Calculated properties

CuGeO2 in P4/nmm, no. 129 / PBEsol+U / volume: 13.9 Å³/atom
NaNiZrF7 in Cmcm, no. 63 / PBE+U / volume: 14.2 Å³/atom
CaAu3 in I4/mmm, no. 139 / PBEsol / volume: 19.2 Å³/atom
alpha-germanium selenide in Pnma, no. 62 / vdW-DF-cx / volume: 23.7 Å³/atom; vs lab value: volume 22.57 Å³/atom (diffraction)
MoHfO4 in Cmmm, no. 65, at p = 8 GPa / MACE-MPA-0 (machine-learned potential) / volume: 12.1 Å³/atom
manganese chromite in I4_1md, no. 109, (100)-plane biaxial strain: +3% / PBEsol / volume: 10.6 Å³/atom; vs lab value: unstrained MnCr2O4 (Fd-3m): volume 10.72 Å³/atom (diffraction)
ordered H2Mg0.5Zn0.5O2 in C2/m, no. 12, +0.75% [010] uniaxial strain / LDA / volume: 7.3 Å³/atom
FeCo5 in Cm / MACE-MPA-0 (machine-learned potential) / volume: 11.1 Å³/atom
Ba2Ag2CTe in P-6m2, no. 187 / PBEsol / volume: 26.4 Å³/atom
CdMn2SiO6 in P-3m1 / PET-OMat-S (machine-learned potential) (remark: not the ground state) / volume: 11.5 Å³/atom
W4MoCAs4 in P3m1, no. 156, (11-20)-plane biaxial strain: -1.5% / r²SCAN / volume: 14.7 Å³/atom
Ti6NbN7 in R-3m, no. 166, -0.75% [0001] uniaxial strain / PET-MAD-S 1.6 (machine-learned potential) / volume: 9.7 Å³/atom